{"formula": "thiogallate-type Al2CdS4", "case": "ε_biax = +1.2% in the (110) plane", "xc": "DFT (r2SCAN)", "CBM effective mass [m_0]": 0.28}
{"formula": "ZnCo6GeC2", "sg": "No. 123", "case": "+1.6% biaxial (001) strain at constant perpendicular cell length", "xc": "DFT (LDA)", "mean density of states in a window of roughly ±0.2 eV centred on EF [states/eV per atom]": 0.601, "total energy per atom referenced to zero strain [meV per atom]": 9.766, "mean in-plane stress σ∥ (positive = tensile) [GPa]": 9.598}
{"formula": "TiSi", "sg": "Cmmm", "xc": "DFT-PBEsol", "mean density of states in a window of roughly ±0.2 eV centred on EF [states/eV per atom]": 0.541, "Fermi velocity averaged over the Fermi surface [10⁵ m/s]": 4.393}
{"formula": "WTaS3Se", "case": "sheet, uniaxial strain εyy = +2%, y in-plane and ⊥ shortest lattice vector", "xc": "RPBE", "mean density of states in a window of roughly ±0.2 eV centred on EF [states/eV per atom]": 0.468}
{"formula": "Cr2OSeI2", "sg": "No. 25", "xc": "DFT (LDA)", "net magnetic moment μ [μB per atom]": 1.00}
{"formula": "Ge2N2O", "sg": "Imm2", "case": "+3% uniaxial strain along [010]", "xc": "GLLB-SC", "hole conductivity effective mass (directional harmonic mean) [m_0]": 1.161}
{"formula": "CrIn2O6", "sg": "No. 162", "case": "ε = +3% along [0001], all other strain components zero", "xc": "DFT-PBEsol", "remark": "without LO-TO splitting", "top zone-centre optical mode [cm⁻¹]": 704}
{"formula": "Al8NiCuMo2", "sg": "No. 123", "xc": "EAM (force field)", "atomic volume [Å³ per atom]": 20.0}
{"formula": "Zn5S3Se2", "sg": "No. 160", "case": "1 GPa", "xc": "DFT-PBEsol", "remark": "without LO-TO splitting", "top zone-centre optical mode [cm⁻¹]": 338}
{"formula": "Ta2NbVO10", "sg": "Pm", "xc": "DFT-PBEsol", "CBM effective mass [m_0]": 0.62}
{"formula": "AlBN2", "sg": "No. 160", "xc": "DFT (r2SCAN)", "atomic volume [Å³ per atom]": 8.2}
{"formula": "Sb2S", "sg": "No. 129", "case": "cell parameters taken from Sb2Se", "xc": "PBE+D3(BJ)", "nearest-neighbor distance averaged over all atoms [Å]": 2.863, "mean distance d_avg of the 4 nearest atoms from the S site [Å]": 2.766}
{"formula": "TaV2MoCN3", "sg": "P3m1", "case": "+1.2% biaxial strain in the (0001) plane", "xc": "DFT (r2SCAN)", "calculated energy band gap [eV]": 0.00}
{"formula": "Bi6PbSe10", "sg": "No. 166", "xc": "WC", "remark": "doubtful: it includes the strain energy of another functional's geometry", "formation energy [eV/atom]": -0.40}
{"formula": "AuPd6In", "sg": "No. 123", "xc": "SevenNet-0 (machine-learned potential)", "remark": "without LO-TO splitting", "top zone-centre optical mode [cm⁻¹]": 160}
{"formula": "NbMo3S4Se4", "sg": "No. 156", "xc": "PBE+D3(BJ)", "mean density of states in a window of roughly ±0.4 eV centred on EF [states/eV per atom]": 0.200}
{"formula": "simple cubic Bi", "xc": "DFT-PBE", "atomic volume [Å³ per atom]": 35.2, "observed": "Bi (R-3m): volume = 35.39 Å³/atom (diffraction)"}
{"formula": "Sn4Cd2HfCa", "sg": "No. 123", "xc": "PET-OMAD-S (machine-learned potential)", "atomic volume [Å³ per atom]": 23.1}
{"formula": "Ga5Y2BN8", "sg": "No. 156", "case": "9 GPa", "xc": "DFT (r2SCAN)", "calculated Eg (direct) [eV]": 2.007}
{"formula": "Cu2CaSrSe4", "sg": "No. 123", "case": "ε_biax = -2.25% in the (100) plane", "xc": "MACE-MPA-0 (machine-learned potential)", "atomic volume [Å³ per atom]": 23.5}
{"formula": "HfTi5CN5", "sg": "No. 8", "case": "+0.5% axial strain in the [100] direction", "xc": "GFN1-xTB (tight binding)", "atomic volume [Å³ per atom]": 9.5}
{"formula": "Co2Sr2O5", "sg": "No. 123", "case": "ferromagnetic order", "xc": "DFT-PBE", "mean density of states in a window of roughly ±0.2 eV centred on EF [states/eV per atom]": 0.633, "spin polarization P close to the Fermi level [%]": -86.80, "maximum site-projected spin moment [μB]": 2.155, "observed": "SrCoO2.5 (Ima2): ordered moment = 3.12 μB (for Co, give or take 0.13, the larger of two, on the octahedral site, at 10 K, by neutron diffraction, on a powder)"}
{"formula": "GaCuSiO4", "sg": "No. 9", "case": "ε_biax = +0.5% in the (001) plane", "xc": "r²SCAN+D4", "atomic volume [Å³ per atom]": 11.2}
{"formula": "Mo3WSe2Te6", "sg": "No. 156", "case": "+4.5% biaxial (0001) strain at constant perpendicular cell length", "xc": "rev-vdW-DF2", "total energy per atom referenced to zero strain [meV per atom]": 46.62, "mean in-plane stress σ∥ (positive = tensile) [GPa]": 6.396}